DFT results

Crystal, Space group, Case, experimental value, Theory, Remark, Result
Mg₃Hg₄Se₂Te₅, R3m, "+1.6% uniaxial strain along [0001], other dimensions held", -, HSE06 hybrid DFT, -, calculated bandgap 0.51 eV
barium strontium ruthenium sulfide (Ba₂SrRuS₆), R3̄, -, -, DFT (PBEsol), -, V/N 24.9 Å³ per atom
barium tin fluoride (Ba₄SnF₁₀), I4/m, -, -, HSE06 hybrid DFT, -, V/N 19.2 Å³ per atom
ordered MgSn₀.₅Si₀.₅N₂, I4̄, -, -, r2SCAN meta-GGA, -, calculated bandgap 2.64 eV
PtSe2, Pa-3, -, -, HSE06 hybrid DFT, doubtful: it includes the strain energy of another functional's geometry, E_form -0.19 eV per atom
ordered Ba₀.₅Ca₀.₅AlBi₂, Imma, -, -, DFT (PBEsol), -, E_form -0.37 eV per atom
L12 FePt₃, -, -, "ordered moment = 3.3 μB (Cu3Au type, for Fe, 0 K, saturation moment)", DFT (PBEsol), not the ground state, D(E) averaged from about 0.2 eV below to about 0.2 eV above EF 1.201 states/eV per atom; average Fermi velocity 3.058 10⁵ m/s; spin polarisation near the Fermi level -42.82 %; largest on-site spin moment 3.197 μ_B
cubic CdSe, F4̄3m, -, CdSe (P63mc): volume = 28.05 Å³/atom (diffraction), PET-MAD-S 1.6 (machine-learned potential), -, V/N 28.9 Å³ per atom
cesium scandium iodide (Cs₂ScI₅), P4/mmm, -0.75% uniaxial strain along [001], -, HSE06 hybrid DFT, -, mean transverse normal strain 0.177 %
Tl2PdF3Br, Amm2, -, -, r2SCAN meta-GGA, -, effective mass of electrons 0.94 m_e
intermetallic Fe₂Mn₃Pd₄, C2/m, -, -, HISS, not the ground state, calculated bandgap 0.00 eV
ordered Zr₀.₅Ti₀.₅AsSe, C2/m, -, -, vdW-DF-cx, doubtful: it includes the strain energy of another functional's geometry, E_form -1.09 eV per atom
Pt₃GeS₄, Pmm2, on the lattice of Ni3GeS4, -, HSE06 hybrid DFT, -, calculated bandgap 0.00 eV
FeZn13, C2/m, +1.2% biaxial strain in the (001) plane, -, HSE06 hybrid DFT, -, D(E) averaged from about 0.4 eV below to about 0.4 eV above EF 0.211 states/eV per atom
silver zinc gallium oxide (AgZn₂GaO₄), Aem2, -, -, r2SCAN meta-GGA, doubtful, harmonic average of the effective mass of holes over crystal directions 2.127 m_e
intermetallic Mo₂Ir₃Co₃, Pm, +0.5% uniaxial strain along [100], -, PBEsol+DMFT, -, largest long-lived d-shell local moment in the paramagnetic state 0.475 μ_B; largest unscreened (instantaneous) d-shell local moment 1.768 μ_B; quasiparticle mass renormalization 1.467
palladium tin selenide (PdSnSe₄), P2₁/c, -, -, HSE06 hybrid DFT, doubtful: it includes the strain energy of another functional's geometry, relative energy E_rel (reference: C2/m structure) 131.2 meV/atom
yttrium scandium thallium selenide (YScTl₂Se₄), P1̄, P-1 order, -, r2SCAN meta-GGA, doubtful, effective mass of electrons 1.01 m_e
intermetallic Ag₅Cd₂, P1̄, -, -, PET-MAD-S 1.6 (machine-learned potential), -, Hill shear modulus 22.11 GPa; polycrystalline Young's modulus (Hill) 60.45 GPa; Poisson's ratio from the Hill-averaged bulk and shear moduli 0.367; isotropic aggregate VP 3.260 km/s; shear sound speed (polycrystalline) 1.493 km/s; θD from the mean sound velocity 190.2 K
WMo₂Se₄Te₂, P6̄m2, -, -, DFT (PBEsol), doubtful: it includes the strain energy of another functional's geometry, E_form -0.46 eV per atom
In₆PN₂Sb₃, Cm, -, -, vdW-DF-cx, -, D(E) averaged from about 0.4 eV below to about 0.4 eV above EF 0.224 states/eV per atom
intermetallic Ta₄Co, Ibam, -, -, r2SCAN meta-GGA, -, D(E) averaged from about 0.2 eV below to about 0.2 eV above EF 0.777 states/eV per atom
NiAgAs, F-43m, -, -, optB88-vdW, -, elastic tensor component C44 0.98 GPa; Poisson's ratio from the Hill-averaged bulk and shear moduli 0.473; isotropic aggregate VP 3.773 km/s; shear sound speed (polycrystalline) 0.852 km/s; θD from the mean sound velocity 112.6 K
AuPd4, I4/mmm, -, -, vdW-DF3-opt2, doubtful: it includes the strain energy of another functional's geometry, E_form -0.02 eV per atom
SrFe2Se6, P-31m, at 1.5 GPa, -, vdW-DF2, "doubtful: the cells may differ in a second way, such as a distortion that only some of them made, so their differences needn't come from the stated change", D(E) averaged from about 0.2 eV below to about 0.2 eV above EF 0.689 states/eV per atom; spin polarisation near the Fermi level -50.70 %; largest on-site spin moment 1.035 μ_B
BeFe2Si, P4/mmm, -, -, vdW-DF2, -, incompressibility 192 GPa
silver selenide (Ag₂Se₃), R3̄m, -, -, r²SCAN+D3(BJ), -, V/N 20.3 Å³ per atom
AgH₄WNS₄, I4̄, -, -, mBJ, -, median photon energy hν for optical transitions 5.468 eV
Ni4Cu3, I4/mmm, -, -, DFT (PBEsol), -, total magnetic moment per atom 0.22 μ_B/atom
C16H22Br6F2Sb2Sn, P-1, -, -, vdW-DF2, -, V/N 15.0 Å³ per atom
platinum copper germanide (PtCu₆Ge), P6̄m2, -, -, r2SCAN meta-GGA, -, V/N 12.5 Å³ per atom
sodium lithium silver iodide (NaLi₂AgI₄), I4̄, -, -, HSE06 hybrid DFT, -, V/N 36.3 Å³ per atom